First-principles data

When MnNiAs in P6̄2m is calculated with r²SCAN, the shear modulus is 52 GPa and the Young's modulus is 136 GPa.
When Mg₂OF₂ in R3̄m is calculated with r2SCAN+rVV10, the shear modulus is 35 GPa and the Young's modulus is 87 GPa.
We ran r²SCAN on lanthanum dialuminide (LaAl₂) in P4₂/mmc and found that its shear modulus is 48 GPa and its Young's modulus is 116 GPa.
We ran r²SCAN on Ba4Sc2Cr4HfV2As2O8 in P4/mmm and found that its shear modulus is 64 GPa and its Young's modulus is 158 GPa.
We ran r²SCAN on NiIr3Sb12 in R-3 and found that its shear modulus is 58 GPa and its Young's modulus is 146 GPa.
When VMoAlGe3 in C2 is calculated with r²SCAN, the shear modulus is 103 GPa and the Young's modulus is 251 GPa.
When Rh₄SbTe₃ in Pm is calculated with r²SCAN, the shear modulus is 38 GPa and the Young's modulus is 102 GPa.
When FeIr₃ in I4̄3m is calculated with r²SCAN, the shear modulus is 157 GPa and the Young's modulus is 401 GPa.
When CuMn2O3 in Cm is calculated with r2SCAN+U, the shear modulus is 32 GPa and the Young's modulus is 87 GPa.
We ran r2SCAN+rVV10 on gamma-magnesium orthosilicate and found that its shear modulus is 130 GPa and its Young's modulus is 320 GPa. As measured, it has a shear modulus of 120 GPa (ultrasonics). As measured, Mg2SiO4 (orthorhombic, Pnma) has a Young's modulus of 201 GPa (polycrystal, 293 K).
When K5AgO2S in P4/mmm is calculated with r2SCAN+rVV10, the shear modulus is 12 GPa and the Young's modulus is 33 GPa.
When K3AlTa4Si2O17 in C2/m is calculated with r²SCAN, the shear modulus is 144 GPa and the Young's modulus is 355 GPa.